crystal	symmetry	system	method	remark	result	measured
InSnSr₂	P2₁/m, No. 11	-	r2SCAN	-	formation energy from the elements -0.7 eV atom⁻¹	-
Sn2Si9C	P3m1	Co substituting for Si (site 6 of 9), 1 in 27	r2SCAN	-	ΔE_sub 1.7 eV	-
La₃Ru₂Sn₇	P2/m, No. 10	neutral tin on the ruthenium site (SnRu), 24 atoms per supercell	optB88-vdW	-	DOS near EF (about ±0.4 eV) 0.520 states/eV per atom	-
NbW	Cmmm	(010) surface, 11.3 Å film	PBEsol	-	work function 4.7 eV	-
ordered Ta₀.₅Nb₁.₅NiSi₂	Cm, No. 8	-	PBEsol	-	V/N 14 Å³ per atom	-
AgCaSr	I4mm, No. 107	(100) surface plane, 9.5 Å thick	PBEsol	-	calculated E_gap 0.0 eV	-
alpha-O₄TeV	-	(001) surface plane, 6.0 Å thick	r2SCAN	-	specific surface energy 0.5 J m⁻²	-
Cd₂Zn₂₅	C2/m, No. 12	two dopants in close proximity	CHGNet 0.3.0 (machine-learned potential)	-	pair interaction energy (negative = attractive) 0.004 eV	-
As₄B₂In₃Sb	P1, No. 1	germanium substituting for arsenic (GeAs) (site 2 of 4), substituted fraction x = 1/16	HSE06	-	calculated largest energy gap near the Fermi level 0.280 eV; calculated energy gap between occupied and unoccupied states 0.000 eV	-
Ca₄InPd	C2/c, No. 15	(001) surface plane, 8.4 Å thick	HSE06	doubtful: it includes the strain energy of another functional's geometry	specific surface energy 0.7 J m⁻²	-
Fe₄Ni₇Pt₃	P4/mmm, No. 123	lithium substituting for nickel (LiNi) (site 4 of 4), 14.3% Li substitution	PBEsol	-	cell length a 2.589 angstrom; c lattice constant 25.30 angstrom; average bond length at the dopant site (12 nearest neighbors) 2.683 angstrom; relative change in volume per atom 2.722 %	-
biphosphammite (H₆NO₄P)	-	germanium substituting for phosphorus (GeP), substituted fraction x = 1/4	HSE06	doubtful: the cell's symmetry or starting geometry may have kept it from a lower structure	calculated largest energy gap near the Fermi level 5.451 eV; calculated energy gap between occupied and unoccupied states 1.104 eV; largest local spin magnetic moment μ_spin 0.225 Bohr magnetons	undoped H6NO4P (I-42d): optical gap 6.8 eV (approximate one-photon absorption edge)
Ba₅In₄S₇Te₄	Imm2, No. 44	strontium substituting for barium (SrBa) (site 1 of 3), 10% Sr substitution	PBEsol	-	calculated largest energy gap near the Fermi level 1.235 eV; calculated energy gap between occupied and unoccupied states 1.235 eV	undoped Ba5In4S7Te4 (Imm2): band gap 2.13 eV (optical absorption edge)
Li₈O₆Pt	R3̄, No. 148	manganese substituting for lithium (MnLi) (12-fold site), 12.5% Mn substitution	DD-r2SCANH	-	calculated largest energy gap near the Fermi level 4.574 eV; calculated energy gap between occupied and unoccupied states 4.574 eV; total magnetic moment per cell 4 Bohr magnetons; largest local spin magnetic moment μ_spin 3.446 Bohr magnetons	-
ScSe₂	-	(001)-oriented slab, roughly 10 Å in thickness, outermost Se sites occupied by S	HSE06	-	calculated min. direct gap 2.207 eV	-
Nb₃PdV₅	Imm2, No. 44	-	r2SCAN	-	ρ 7.821 g/cm3; avg. NN distance rNN 2.630 angstrom; cell length a 3.174 angstrom; lattice constant b 9.182 angstrom; c lattice constant 9.323 angstrom; average distance between Nb and its 8 nearest neighbours 2.734 angstrom	-
Pd₄Sb₄Zr₃	P1, No. 1	neutral zirconium vacancy (VZr) (11-fold site), relative to the pure elements, supercell of 33 atoms	PBEsol	-	E_f 2.9 eV	-
CuN₂P	I4̄2d, No. 122	aluminum substituting for copper (AlCu), substituted fraction x = 1/8	r2SCAN	doubtful	ΔE_sub 2.8 eV	-
As₄BGa₃	P1, No. 1	tellurium substituting for boron (TeB), substituted fraction x = 1/4	PET-OMat-S (machine-learned potential)	-	ΔE_sub 0.6 eV	-
K2MnGeF6	R-3	(10-10) surface, 7.0 Å film	PBEsol	-	specific surface energy 0.1 J m⁻²	-
Hf₂S₃Se₃Zr	P31m, No. 157	2D sheet, layer count 1	mTASK	-	electron band mass 0.45 m_0	-
GeIr₃	I4/mcm, No. 140	-	r2SCAN+SOC	doubtful: it includes the strain energy of another functional's geometry	formation energy from the elements -0.1 eV atom⁻¹	-
As₃Zr₄	I4̄3d, No. 220	neutral zirconium vacancy (VZr), 28 atoms per supercell	LDA	-	DOS near EF (about ±0.4 eV) 0.584 states/eV per atom	-
At₂Pb	P6₃mc, No. 186	-	rVV10	-	lowest zone-center optical phonon frequency (negative if imaginary) 15.24 cm⁻¹	-
Mg₂Rh₃Si	Cmmm, No. 65	(010) surface plane, 12.7 Å thick	HSE06	-	calculated E_gap 0.0 eV	-
SrCa3Rh	P-1	(001) surface, 14.1 Å film	HSE06	-	work function 2.6 eV	-
D03 Fe3Ga	Fm-3m	Pt substituting for Fe (next to 4 Fe and 4 Ga), 1 in 24	r2SCAN	-	electron spin polarization in an energy window around EF -50.40 %; total magnetic moment per cell 58.89 Bohr magnetons; largest local spin magnetic moment μ_spin 2.824 Bohr magnetons	-
CrRh2	-	(010) film, about 14 Å thick ({10-10} on the underlying hexagonal axes), with Co for the outermost Rh	PBEsol	doubtful	avg. NN distance rNN 2.548 angstrom; vertical distance between the top and bottom atoms 11.84 angstrom; substituent–host nearest-neighbor distance in the film 2.478 angstrom	-
CHfN₂Nb₂	I4mm, No. 107	(110) surface plane, 4.4 Å thick	r2SCAN	doubtful	work function 2.7 eV	-
SnGeTe2	Cm	(010) surface, 10.7 Å film	optB86b-vdW	-	calculated E_gap 0.4 eV	-
lutetium digermanate (Lu₂Ge₂O₇)	C2/m, No. 12	sulfur substituting for oxygen (SO) (site 3 of 3), substituted fraction x = 1/21	PBEsol	-	calculated largest energy gap near the Fermi level 2.937 eV; calculated energy gap between occupied and unoccupied states 2.937 eV	-
La2Pd4As3Te	C222	Si substituting for As (5-fold site), 1 in 9	PET-OMat-S (machine-learned potential)	-	ΔE_sub -0.1 eV	-